Simulation summary

At the DFT (PBEsol) level, AlBiO$_{6}$Sr$_{2}$ (P4/mmm, No. 123) shows a bulk modulus of 139 GPa. According to SevenNet-l3i5 (machine-learned potential), LaRu3Pb2 (P6/mmm) has a bulk modulus of 127 GPa. At the vdW-DF-cx level, LiMgPtSn (F$\bar{4}$3m, No. 216) shows a bulk modulus of 88 GPa. At the r2SCAN meta-GGA level, CuGa$_{2}$InO$_{4}$ (P$\bar{6}$m2, No. 187) shows a bulk modulus of 163 GPa. According to DFT (PBE), chromium disilicide (I4/mmm, No. 139) has a bulk modulus of 195 GPa. Measurements on CrSi2 (P6222) find a bulk modulus of 172 GPa (single crystal). At the DFT (PBEsol) level, ordered In$_{0.75}$Ga$_{0.25}$N (Pm, No. 6) shows a bulk modulus of 145 GPa. According to MACE-MPA-0 (machine-learned potential), ordered Mg$_{0.4}$Hg$_{0.6}$Te (Imm2, No. 44) has a bulk modulus of 35 GPa. According to DFT (PBE), GaInN$_{3}$Sc (P3m1, No. 156) has a bulk modulus of 185 GPa.